compound  space group  system  theory  computed bandgap [eV]  expt.
Mg<sub>4</sub>Nb<sub>4</sub>FeRu<sub>3</sub>Ni<sub>4</sub>  P-43m  -  rev-vdW-DF2  0.00  -
stannite-type CuMn2InSe4  I-42m  +1% uniaxial strain along [110], other dimensions held  hybrid DFT (HSE06)  1.86  -
VTaCSe<sub>2</sub>  P3m1  -  LDA (VWN)  0.00  -
Ru<sub>5</sub>NiSi<sub>6</sub>  C2/m  -2% uniaxial strain along [010]  DFT (r2SCAN)  0.00  -
Ga<sub>3</sub>PAs<sub>2</sub>  I-4m2  on the lattice of In3PAs2  PBE0  0.31  -
Be<sub>2</sub>Zn<sub>3</sub>S<sub>5</sub>  R3m  -  hybrid DFT (HSE06)  3.88  -
Ga<sub>4</sub>Ge<sub>4</sub>Te<sub>3</sub>S  Pm  -  HSE06+D3(BJ)  0.96  -
Mg<sub>2</sub>Al<sub>2</sub>ZnS<sub>6</sub>  C2/m  -  SCAN  2.35  -
HfZr<sub>2</sub>PtSe<sub>8</sub>  Pm  -  GW (G0W0 from PBEsol)  0.96  -
C<sub>18</sub>H<sub>10</sub>Cl<sub>2</sub>O<sub>2</sub>S<sub>2</sub>  P-1  -1.2% uniaxial strain along [100]  HSE06+D3(BJ)  2.02  unstrained C18H10Cl2O2S2 (P-1): optical gap = 2.08 eV (295 K, optical spectroscopy)
K2NiF4-type calcium orthogermanate  -  -  DFT (r2SCAN)  3.92  -
K<sub>3</sub>Mg<sub>2</sub>F<sub>7</sub>  I4/mmm  -  evGW@r²SCAN  12.24  -